Simulation summary

With PBEsol, we obtain for zircon scandium orthovanadate an electronic dielectric constant of 5.10, a lowest optical phonon frequency at Γ of 99 cm^-1, an ω<sub>max</sub>(Γ) with LO–TO splitting of 957 cm^-1 and a width of the negative-permittivity region between 770 and 1250 cm⁻¹ of 139 cm^-1.
Calculations on potassium plumbite (space group P-1) with r2SCAN yield a theoretical density of 4.68 g/cc, an energy relative to the most stable decomposition products of -9 meV atom⁻¹ and a cohesion energy of 3.44 eV atom⁻¹.
Calculations on Tl<sub>2</sub>Ga<sub>2</sub>Sb<sub>2</sub>O<sub>7</sub> (space group P-3m1) with r2SCAN yield an average electron effective mass of 0.61 m_0.
With HSE06, we obtain for Zn<sub>3</sub>SiO<sub>5</sub> (space group P1) a calculated smallest valence-to-conduction band separation at the same k-point of 3.86 eV and a theoretical density of 4.45 g/cc.
With r2SCAN, we obtain for ZrTi<sub>3</sub>As<sub>2</sub> (space group I4/mmm) a net magnetic moment μ of 0.0 μB per atom.
With r2SCAN, we obtain for Li<sub>2</sub>PdAl (space group F-43m) an atomic volume of 14 Å3/atom. In experiments on it, the volume is 13.72 Å³/atom (diffraction).
Calculations on NaMg2GeN2 (space group P21/m) with r²SCAN+rVV10 yield a net magnetic moment μ of 0.0 μB per atom.
Calculations on Cu₃HoI₆ (space group Pmn2₁, #31) with r2SCAN (remark: 4f moments left out) yield a net magnetic moment μ of 0.0 μB per atom.
Calculations on Cs<sub>2</sub>NaNbS<sub>4</sub> (space group I-42m) with r²SCAN+rVV10 yield a ΔE<sub>f</sub> of -1.4 eV atom⁻¹.
With rev-vdW-DF2, we obtain for NaSrN (space group P4/nmm) a net magnetic moment μ of 0.0 μB per atom.
Calculations on CuAuI2 (space group C2/m) with r²SCAN+rVV10 yield an effective hole mass m<sub>h</sub>* along the direction of largest mass of 1.05 m_0, a vertical energy spacing from the valence band edge to the next band below of 0.49 eV, a minimum CB to CB+1 separation ΔE<sub>min</sub> around the CBM of 0.48 eV, a minimum VB1–VB2 splitting over states near the VBM of 0.43 eV, a largest effective mass of either carrier type along any direction of 1.54 m_0 and a larger of the electron and hole density-of-states effective masses of 1.23 m_0.
With HSE06, we obtain for CuInSi<sub>2</sub>As<sub>4</sub> (space group P-42m) a net magnetic moment μ of 0.0 μB per atom.